DFT results

Compound	Symmetry	System	observed	Functional	Remark	Result
gallium(III) chloride (GaCl3)	C2/m	-	volume = 29.31 Å³/atom (diffraction)	PET-OMATPES (a learned potential that was trained on r2SCAN), at its own relaxed structure and not DFT's	-	volume per atom 30.9 Å^3/atom
calcite-type GaBO3	R-3c	-	-	r2SCAN	-	calculated Eg^dir 5.03 eV
Cu2MnIn	Fm-3m	on the r2SCAN structure	-	RPA	from α-Mn and fcc In	E_f -0.06 eV per atom
seligmannite (PbCuAsS3)	-	-	band gap = 1.33 eV (295 K)	rev-vdW-DF2	-	calculated Eg^dir 0.76 eV
Ru2Ge3	P-4c2	-	band gap = 0.34 eV (tetragonal (high-temperature), high-temperature phase, from resistivity, resistivity vs temperature)	revPBE+D3	-	calculated Eg^dir 0.31 eV
Ba2GaSe4	P21/c	-	a = 13.239, b = 6.431, c = 20.643 Å (single crystal, single-crystal X-ray diffraction, on the paper's own axes)	HSE06+D3	-	lattice parameter a 13.040 Å; b 6.343 Å; c lattice constant 20.341 Å; crystallographic angle β 104.55 deg
Tl2Hg3S4	C2/c	-	-	r2SCANh	-	lattice parameter a 11.793 Å; b 6.721 Å; c lattice constant 13.352 Å; crystallographic angle β 113.89 deg
Heusler Ni2MnSn	Fm-3m	-	formation enthalpy = -119 kJ/mol, or -0.308 eV per atom (give or take 0.03, by high-temperature direct reaction calorimetry)	OFR2	-	E_f -0.17 eV per atom
CsDyZnTe3	Cmcm	-	band gap = 2.12 eV (orthorhombic, approximate)	revPBE+D3	4f levels left out	calculated Eg^dir 1.35 eV
CrB	Cmcm	-	-	LDA	-	spin moment of chromium 0.00 Bohr magnetons
Fe4O5	Cmcm	-	-	HSE06	-	calculated electronic band gap 0.00 eV
EuMg2Sb2	P-3m1	on the r2SCAN+rVV10 structure	-	HSE06	-	calculated electronic band gap 0.98 eV
ytterbium vanadate (YbVO4)	I41/amd	-	volume = 12.87 Å³/atom (diffraction)	HSE06+D3	-	volume per atom 12.6 Å^3/atom
dicalcium cuprate (Ca2CuO3)	Immm	-	ordered moment = 0.1 μB (for Cu, approximate value)	HSE06	-	spin moment of copper 0.65 Bohr magnetons
chromium(III) oxide chloride (CrOCl)	Pmmn	-	a = 3.179 Å (on the paper's own axes)	PBE0	-	lattice parameter a 3.188 Å; b 3.860 Å; c lattice constant 8.718 Å
rock-salt caesium hydride	-	-	bulk modulus = 8 GPa (NaCl structure)	revPBE	-	incompressibility 8 GPa
MgNi3C	Pm-3m	-	-	rev-vdW-DF2	-	volume per atom 11.0 Å^3/atom
lithium azide (LiN3)	C2/m	-	formation enthalpy = 10.8 kJ/mol, or 0.028 eV/atom (298 K)	LAK	-	E_f -0.19 eV per atom
Ba2SmInTe5	Cmc21	-	-	LAK	-	E_f -1.48 eV per atom
siderite (ferrous carbonate)	-	-	volume = 9.75 Å³/atom (diffraction)	r2SCAN	-	volume per atom 9.7 Å^3/atom
brownmillerite-type Sr2Co2O5	Ima2	-	-	PBE0	in its own antiferromagnetic order	net magnetization 0.00 μ_B/atom
Sc5Sn3	P63/mcm	-	volume = 22.85 Å³/atom (diffraction)	AM05	-	volume per atom 22.7 Å^3/atom
hexagonal close-packed rhenium	-	-	a = 2.76, c = 4.458 Å (293 K)	HSEsol	-	lattice parameter a 2.734 Å; c lattice constant 4.420 Å
TiFe	Pm-3m	-	volume = 13.18 Å³/atom (diffraction)	BLYP	-	volume per atom 13.3 Å^3/atom